DFT results

When V$_{3}$Pt$_{5}$ (P4/mmm, #123) is calculated with vdW-DF3-opt1, the V/N is 14.2 Å³/atom.
We ran SCAN on GaAl$_{4}$P$_{5}$ (I$\bar{4}$m2, #119) and found that its V/N is 20.4 Å³/atom.
We ran r2SCAN on Sr$_{4}$PBiS (I4mm, #107) and found that its V/N is 35.4 Å³/atom.
We ran rVV10 on C$_{20}$H$_{17}$N$_{3}$O$_{3}$ (P1, #1) (P = 2 GPa) and found that its V/N is 8.6 Å³/atom. Experiment gives C20H17N3O3 (P1) at ambient pressure a volume of 10.45 Å³/atom (293 K, diffraction).
When TaNb$_{3}$As$_{4}$Se$_{4}$ (C2, #5) (P = 2.5 GPa) is calculated with MACE-MPA-0 (machine-learned potential), the V/N is 18.5 Å³/atom.
When In2AlGaSe6 (R3m) (+0.75% uniaxial strain along [11-20]) is calculated with rev-vdW-DF2, the V/N is 26.0 Å³/atom.
We ran HSE06 on chalcopyrite CuGaSe$_{2}$ (under biaxial strain of +0.8% in the (110) plane) and found that its V/N is 22.4 Å³/atom. In the lab, unstrained CuGaSe2 (I-42d) shows a volume of 21.76 Å³/atom (293 K, diffraction).
When HgMgSeTe (Pmn2$_{1}$, #31) is calculated with PBEsol, the V/N is 30.3 Å³/atom.